DFT results

1. Hf₄C₃ in C2/c: r²SCAN atomic volume 14.3 Å3/atom
2. Ga₃LaCaS₇(131) in Cmm2: r2SCAN+rVV10 surface formation energy 0.67 J m⁻²
3. Sr3(AsO4)2 in R-3m: r2SCAN+rVV10 atomic volume 13.7 Å3/atom
4. Ni₂BaP₂(001) in I4/mmm, ISPIN = 1: r²SCAN surface formation energy 0.78 J m⁻²
5. NiAs-type scandium monotelluride in P6₃/mmc, gap: HSE06: Meep, on r2SCAN mask-induced best-focus difference between two pitches 5.8 nm, dense-line contrast of the mask 94.8 %
6. CdCu₂Cl₄ in P4̄2m: r2SCAN's bands fitted to HSE06's (with spin-orbit coupling) band gap used in the calculation (HSE06 with spin-orbit coupling) 2.47 eV
7. OsNd₂LiO₆ in P2₁/c: r²SCAN volumetric mass density 7.96 g/cm³, energy above the lowest-energy combination of other phases -38 meV atom⁻¹
8. lithium zinc thiophosphate in I4̄: HSE theoretical E_gap 3.80 eV [observed: optical gap = 3.38 eV (at an unstated temperature)]
9. Th2Al2C3 in Pnnm, (100) surface: GGA-PBEsol surface formation energy 1.62 J m⁻²
10. Ag2Ga2TeS3 in C2, (001) surface: r2SCAN+rVV10 surface formation energy 0.49 J m⁻²
11. Sb2S3 in Pnma: r2SCAN's bands fitted to HSE06's (with spin-orbit coupling) band gap used in the calculation (HSE06 with spin-orbit coupling) 1.59 eV
12. hafnium triselenide in P2₁/m: HSE06 with spin-orbit coupling E_inv (HSE06, negative for inverted bands) 1.10 eV, E_g (HSE06+SOC) 0.49 eV, topological gap (HSE06) 0.00 eV
13. Ga₂AgAsSe₂ in I4̄m2: r2SCAN+rVV10 LTC in the direction of easiest heat flow at 300 K from the phonon Boltzmann equation at the r2SCAN level 2.24 W/(m·K)
14. Pb₂CdAs₂ in R3̄m: the Boltzmann equation for a metal (r2SCAN, scaled by Ziman's formula, with PBEsol's spin-orbit correction) phonon-limited resistivity at 77 K from the Ziman formula (r2SCAN, including any spin-orbit correction) 19.52 micro-ohm cm
15. AlMoHf in Amm2: r²SCAN rigidity modulus 72 GPa, Young's modulus E 187 GPa
16. HfCu₃Te₄ in P4̄3m: r2SCAN+rVV10 rigidity modulus 18 GPa, Young's modulus E 47 GPa